Computed values

- triclinic CsPbBiF₆ in #2: HSE06 with spin-orbit coupling theoretical E_gap 5.08 eV
- Be2(PO4)F in C2/c: DFT-HSE06 theoretical E_gap 8.09 eV
- triclinic Na₈Ta₂O₉ in #2: DFT-PBE theoretical E_gap 2.34 eV
- hexagonal ScHCl₂ in #194: DFT-HSE06 theoretical E_gap 4.17 eV
- monoclinic Be₅(BF₄)₂F₈ in #5: DD-r2SCANH theoretical E_gap 15.05 eV
- monoclinic Lu₂CdTiO₆ in #8: DFT-HSE06 theoretical E_gap 4.32 eV
- orthorhombic K₂TiS₃ in #63: HSEsol theoretical E_gap 2.02 eV
- tetragonal Tl₂HgSnSe₄ in #121: HSEsol theoretical E_gap 0.99 eV [observed: band gap = 1.26 eV]
- tetragonal Cs₄CdBi₂ in #136: r2SCAN+rVV10 theoretical E_gap 0.82 eV
- BI3 in P63/m: HSE06+D3 theoretical E_gap 3.48 eV
- gunningite (ZnSO₄·H₂O): DFT-HSE06 theoretical E_gap 6.63 eV
- tetragonal SrLaRu₂O₆ in #139: DFT-r2SCAN theoretical E_gap 0.00 eV
- Cs3Pt2 in R-3c: DFT-HSE06 theoretical E_gap 0.00 eV
- double perovskite Ba₂InNbO₆: DFT-HSE06 theoretical E_gap 5.12 eV
- tetragonal BaYCo₂O₅ in #99: r2SCAN+U theoretical E_gap 0.00 eV
- Rb2Zn3O4 in C2/c: DD-r2SCANH with spin-orbit coupling theoretical E_gap 4.37 eV
- CsNa5As2 in P3m1, start: r²SCAN: GW (G0W0 from r2SCAN) theoretical E_gap 0.61 eV
- orthorhombic NaBa in #63: DFT-PBE theoretical E_gap 0.00 eV
- monoclinic BiScSe₃ in #11, without spin polarization: r2SCAN+rVV10 theoretical E_gap 1.26 eV
- monoclinic Ag₂BiF₇ in #15: r2SCAN+rVV10 theoretical E_gap 0.59 eV
- cubic Tl₃NbSe₄ in #217: DFT-HSE06 theoretical E_gap 2.76 eV
- rhombohedral La₃SbSe₃ in #161, start: r²SCAN: GW (G0W0 from r2SCAN) theoretical E_gap 1.22 eV
- orthorhombic PbO·2H₂O in #36: r2SCAN+rVV10 theoretical E_gap 2.36 eV
- Ga2B3P5O20 in C2: DFT-r2SCAN theoretical E_gap 6.38 eV